First-principles data

Compound, Symmetry, System, measured, Method, Calculated electronic band gap [eV]
cubic strontium germanide (Sr2Ge), No. 225, "-1.5% strain along the [111] axis, no transverse cell relaxation", -, AM05, 0.51
monoclinic intermetallic ScHf2Zr2, No. 12, -, -, rev-vdW-DF2, 0.00
tetragonal intermetallic Sc2Al3, No. 83, -, -, HSE06, 0.00
La2P, Pnnm, -, -, HSE12s, 0.00
tetragonal rhodium platinum nickel germanide (RhPtNi2Ge2), No. 99, -, -, HSE06, 0.00
tetragonal lithium niobium oxide (Li3NbO4), No. 139, P = 1.5 GPa, -, HSE06, 2.59
monoclinic intermetallic TaAu5, No. 12, -, -, HSE06, 0.00
rhombohedral Bi2Te3, No. 166, under uniaxial strain of -1.5% in the [11-20] direction, "unstrained Bi2Te3 (rhombohedral tetradymite, R-3m): band gap = 0.15 eV (spectroscopy)", RS-DDH, 0.68